## SrCaCd4Sb4 [P-3m1]
PET-MAD-S 1.6 (machine-learned potential) results
Hill-averaged shear modulus GH: 20.98 GPa
Hill-averaged Young's modulus: 53.81 GPa
elastic stiffness constant C11: 78.19 GPa
elastic stiffness constant C12: 27.73 GPa
elastic stiffness constant C13: 23.46 GPa
elastic stiffness constant C33: 67.01 GPa

## ordered W0.5Mo0.5N [Pmc2_1]
r2SCAN+SOC results
density of electronic states g(E) within roughly 0.4 eV on either side of the Fermi level: 0.368 states/eV per atom

## Ga2AlPAs2 [Imm2], (010) slab, 17.8 Å thick
GGA-PBEsol results
CBM depth below vacuum: 4.4 eV

## ordered Sn0.5Si0.5O2 [P-42_1m], (100) slab, 4.5 Å thick
GGA-PBEsol results
nearest-neighbor distance averaged over all atoms: 1.695 Å
separation of the film's two opposite outermost atomic planes: 4.033 Å
shortest interatomic distance d_min: 1.634 Å

## Al3BAs4 [R3m], (11-20) slab, 7.7 Å thick
LDA results
nearest-neighbor distance averaged over all atoms: 2.277 Å
separation of the film's two opposite outermost atomic planes: 6.577 Å
shortest interatomic distance d_min: 2.022 Å

## VPBr [P3m1], atomically thin sheet, 1L
PBE+D3(BJ) results
enthalpy of formation: -0.3 eV atom⁻¹

## PdNiGeSi [Pmn2_1], (100) slab, 5.1 Å thick
r²SCAN results
remark: doubtful
density of electronic states g(E) within roughly 0.2 eV on either side of the Fermi level: 0.408 states/eV per atom

## ilmenite-type KSbO3, (10-11) slab, 4.5 Å thick
PBEsol+D3 results
ionization potential: 5.3 eV

## Na2Ti2Sb2O [I4/mmm], Mg_Na, dopant: Mg, 10%
GGA-PBEsol results
density of electronic states g(E) within roughly 0.4 eV on either side of the Fermi level: 0.497 states/eV per atom

## ZrTiSi2 [P21/m], (010) surface, 7.3 Å film
revPBE results
density of electronic states g(E) within roughly 0.2 eV on either side of the Fermi level: 0.576 states/eV per atom

## ordered Ge0.5Si2.5N4 [I-4], V_N^0 (next to 3 Si), 28-atom cell, μi = μi(pure element)
PBEsol+D3 results
remark: doubtful: it includes the strain energy of another functional's geometry
formation energy: 5.7 eV

## 3R-MoS2 [R3m]
PBE+D3(BJ) results
bulk modulus K: 63 GPa
expt.: bulk modulus 49 GPa (3-layer polytype, powder, 300 K, synchrotron X-ray diffraction)